{"compound": "Sc3Ni2Zn", "space_group": "P4/mmm", "system": "+2.4% equibiaxial strain in (100)", "method": "hybrid DFT (HSE06)", "volume [Å³/atom]": 17.1}
{"compound": "MgGa2Ge2", "space_group": "I4/mmm", "method": "r2SCAN+SOC", "formation energy [eV/atom]": 0.18}
{"compound": "1T-PtSe2", "space_group": "P-3m1", "method": "HSE06+D3(BJ)", "remark": "doubtful: it relaxed to a cell whose proportions differ from the given one's by over 8%; without LO-TO splitting", "highest zone-center phonon [cm-1]": 241}
{"compound": "AgZr3", "space_group": "P-6m2", "method": "PET-OMat-S (machine-learned potential)", "volume [Å³/atom]": 22.0, "experimental value": "AgZr3 (P4/mmm): volume 20.78 Å³/atom (diffraction)"}
{"compound": "Cu3Ir4Ga2", "space_group": "P-3m1", "method": "HISS", "density of states within about 0.2 eV of the Fermi level [states/eV per atom]": 0.368}
{"compound": "NbPtAl2", "space_group": "P4/mmm", "system": "under uniaxial strain of -0.75% in the [001] direction", "method": "hybrid DFT (HSE06)", "lowest optical phonon at the zone centre (negative if imaginary) [cm⁻¹]": 96.63}
{"compound": "WMo2S5Te", "space_group": "P3m1", "system": "+1% equibiaxial strain in (0001)", "method": "r2SCAN+D3(BJ)", "lowest optical phonon at the zone centre (negative if imaginary) [cm⁻¹]": 23.09}
{"compound": "MgCdHgZnTe4", "space_group": "Pm", "method": "hybrid DFT (HSE06)", "mean distance from Cd to its 4 nearest neighbours [Å]": 2.833, "mean distance from Hg to its 4 nearest neighbours [Å]": 2.834}